First-principles data

r2SCAN+U predicts that MnFe2Sb2O10 (space group C2) has a ρ of 5.91 g/cm3.

DFT (r2SCAN) predicts that Sr2NiCoN2 (space group P42/mnm) has a largest local moment of 1.23 Bohr magnetons, a magnetization of 0.11 T, an absolute spin polarisation at the Fermi level of 84 % and a magnetic energy difference ΔE = E_other − EFM (lowest-energy other order) of 22.8 meV per magnetic atom.

hybrid DFT (HSE06) predicts that alpha-osmium tetraphosphide has a computed direct gap Eg^dir of 1.72 eV. Experimentally, OsP4 (h, triclinic, P-1) has a band gap of 0.6 eV (powder, 450 to 500 K, thermal gap, twice the resistivity activation energy, resistivity vs temperature).

DFT-PBE gives BaO (space group P63/mmc) a ρ of 5.98 g/cm3, an energy above the convex hull of competing phases of 14 meV/atom and a cohesive energy (E_coh) of 5.01 eV per atom. When BaO (Fm-3m) is measured, the cohesive energy is 983 kJ/mol (298 K, standard enthalpy of atomisation). When BaO (rock salt, Fm-3m) is measured, the density is 5.992 g/cm³ (298 K, X-ray density).

r2SCAN+U+rVV10 predicts that AgFeCl6 (space group P-1) has a magnetization M of 0.00 μ_B/atom.

DFT-PBE predicts that Cs5CuSe3 (space group I4/mcm) has a ΔEf of -0.92 eV per atom.

DFT (r2SCAN) predicts that LaHgCd (space group P6/mmm) has a largest local moment of 0.11 Bohr magnetons, a magnetization of 0.03 T, an absolute spin polarisation at the Fermi level of 20 % and a magnetic energy difference ΔE = E_other − EFM (lowest-energy other order) of 3 meV per magnetic atom.

DFT-PBE predicts that VMnSi4 (space group P4/mmm) (treated as non-magnetic) has a compression modulus of 184 GPa.

HSEsol gives Al2TeS2 (space group Cc) a computed direct gap Eg^dir of 2.35 eV, a ρ of 3.33 g/cm3 and an energy above the convex hull of competing phases of 74 meV/atom.

r2SCAN+rVV10 predicts that Rb2VI2Br4 (space group Fmmm) has a ΔEf of -1.33 eV per atom.

r2SCAN+rVV10 gives BaPdCl4 (space group P42/mmc) a ΔEf of -1.81 eV per atom.

r2SCAN+rVV10 gives CsFeSe2 (space group I-4m2) a volume per atom of 28.6 Å^3/atom.

DFT-PBE predicts that YH3 (space group Fm-3m) has a volume per atom of 8.6 Å^3/atom. As measured, YH3 (P-3c1) has a volume of 9.57 Å³/atom (diffraction).

hybrid DFT (HSE06) predicts that M-fergusonite dysprosium tantalate has a volume per atom of 12.2 Å^3/atom. As measured, DyTaO4 (P2/c) has a volume of 12.36 Å³/atom (diffraction).

DFT (r2SCAN) gives cerium disilicide (space group I41/amd) a ρ of 5.34 g/cm3, an energy above the convex hull of competing phases of -15 meV/atom, a cohesive energy (E_coh) of 5.11 eV per atom and a total DOS at the Fermi energy of 0.71 per eV per atom. As measured, it has a density of 5.31 g/cm³ (body-centred tetragonal).

r2SCAN+rVV10 gives RbNb3O2N4 (space group P-1) a ρ of 4.95 g/cm3 and a cohesive energy (E_coh) of 6.24 eV per atom.

DFT (r2SCAN) gives Rb2Ba2Sr2W2O11 (space group C2) a computed direct gap Eg^dir of 3.54 eV.

DFT (r2SCAN) predicts that ZrGeSi (space group I41/amd) has a ΔEf of -0.64 eV per atom.

DFT (r2SCAN) predicts that potassium tetrafluorocuprate(II) (space group Cmce) (bands: r2scan) has a bandwidth W of the frontier d band of 0.45 eV, a largest transfer integral within the frontier d-band manifold of 0.065 eV, an effective lattice dimensionality set by the strong intersite hopping amplitudes of 1 and a frontier d-level spread of 0.00 eV.

DFT-PBE gives Eu2SiS4 (space group P21) a volume per atom of 24.1 Å^3/atom. Measurements on Eu2SiS4 (P21/m) find a volume of 23.93 Å³/atom (100 K, diffraction).

DFT (r2SCAN) predicts that LaPtSn (space group I41md) has a compression modulus of 92 GPa.

r2SCAN+rVV10 gives Rb3WO3F3 (space group R3) a computed VBM–CBM gap of 5.03 eV.

r2SCAN+rVV10 predicts that Pb(AsF6)F (space group P-1) has an energy cost of F2 loss of 5.45 eV per molecule and a first-step weight loss due to F2 release of 9.2 %.

DFT (r2SCAN) predicts that AgAl3Te5 (space group Cc) has a ρ of 4.85 g/cm3, an energy above the convex hull of competing phases of 8 meV/atom and a cohesive energy (E_coh) of 3.28 eV per atom.

r2SCAN0 gives RbB2F7 (space group C2) a ΔEf of -3.24 eV per atom.

DFT (r2SCAN) predicts that NiAuSb2 (space group P-3m1) has a ρ of 10.18 g/cm3, an energy above the convex hull of competing phases of 12 meV/atom, a cohesive energy (E_coh) of 3.43 eV per atom and a total DOS at the Fermi energy of 0.40 per eV per atom.

DFT (r2SCAN) gives ordered TiSb0.5P0.5 (space group P63/mmc) a ρ of 5.72 g/cm3, an energy above the convex hull of competing phases of -62 meV/atom, a cohesive energy (E_coh) of 4.84 eV per atom and a total DOS at the Fermi energy of 0.35 per eV per atom.

DFT-PBE predicts that GdPdHg (space group P-62m) has a computed VBM–CBM gap of 0.00 eV.

DFT (r2SCAN) gives Ni5PtZn2 (space group I4/mmm) a largest local moment of 0.60 Bohr magnetons, a magnetization of 0.35 T and an absolute spin polarisation at the Fermi level of 55 %.

DFT (r2SCAN) gives NaCu3S3 (space group P3m1) (treated as non-magnetic) a ΔEf of -0.46 eV per atom.

DFT (r2SCAN) gives Rb2PtHg (space group Fm-3m) a computed VBM–CBM gap of 0.35 eV.

r2SCAN+rVV10 predicts that Cr5O9Cl6 (space group R3) has a largest local moment of 2.23 Bohr magnetons and a magnetic energy difference ΔE = E_other − EFM (lowest-energy other order) of -14 meV per magnetic atom.